Simulation summary

| Compound | Space group | Functional | Remark | Volume per atom [Å^3/atom] | experiment |
|---|---|---|---|---|---|
| CdI2-type germanium diiodide | - | r2SCAN+rVV10 | - | 35.6 | GeI2 (P-6m2): volume = 32.94 Å³/atom (diffraction) |
| Ag5 I2 P1 S4 | Amm2 | DFT-PBE | - | 25.0 | - |
| Co1 Ni1 | P-6m2 | DFT-PBEsol | - | 10.4 | - |
| tantalum dioxide | I41/amd | MACE-MPA-0 (machine-learned potential) | - | 12.3 | TaO2 (I41/a): volume = 11.31 Å³/atom (diffraction) |
| As2 Br2 S1 Se1 | P21/m | MACE-MPA-0+D3(BJ) (machine-learned potential) | doubtful: it relaxed to a cell whose proportions differ from the given one's by over 8% | 27.5 | - |
| InAlO3 | Cc | DFT-PBE | - | 15.4 | - |
| CoNiB | Ima2 | PET-OMat-S (machine-learned potential) | - | 8.7 | - |
| Au1 Ge1 Sc1 | F-43m | SCAN | - | 19.8 | Au1 Ge1 Sc1 (P63mc): volume = 18.34 Å³/atom (diffraction) |
| orthorhombic nickel monosilicide | Pnma | DFT (LDA) | - | 11.5 | volume = 12.10 Å³/atom (diffraction) |
| Ba1 O12 Sn4 Sr3 | P-42m | rigid-ion Morse (force field) | - | 13.6 | - |
| Al5 N6 Y1 | P2/m | PET-MAD-S 1.6+D3(BJ) (machine-learned potential) | - | 9.2 | - |
| Cd1 Mg1 O3 Zn1 | Cm | SevenNet-0 (machine-learned potential) | - | 13.7 | - |
| Ga2PSb | R3m | DFT (LDA) | - | 23.6 | - |
| K4Sb2O5 | Amm2 | optB88-vdW | - | 21.1 | - |
| Ge1 N4 Sn2 | P21/m | DFT-PBEsol | - | 15.1 | - |
| Cl5 Li2 Lu1 | I4/m | PET-MAD-S 1.6 (machine-learned potential) | - | 23.7 | - |